ZrSnO4 (Pmn21) by r2SCAN+rVV10 -> cell volume per atom 12 Å³/atom
Li4RhH4 (I4/m) by r2SCAN -> cell volume per atom 9 Å³/atom; vs experimental value: volume = 9.18 Å³/atom (diffraction)
Bi2In2TeSe5 (R3m) by HSE06+D3 -> cell volume per atom 26 Å³/atom
alpha-NaOH (Cmcm) by r2SCAN -> cell volume per atom 11 Å³/atom; vs experimental value: NaOH (P21/m): volume = 10.98 Å³/atom (diffraction)
Tl2ZnAlTe5 (Imm2) by r2SCAN+rVV10 -> cell volume per atom 32 Å³/atom
NiZrSe2 (P3m1) by r2SCAN+rVV10 -> cell volume per atom 19 Å³/atom
Ca2PBr (R-3m) by r2SCAN+rVV10 -> cell volume per atom 27 Å³/atom
S4N4 (tetrasulfur tetranitride) (I-4m2) by r2SCAN+D4 -> cell volume per atom 20 Å³/atom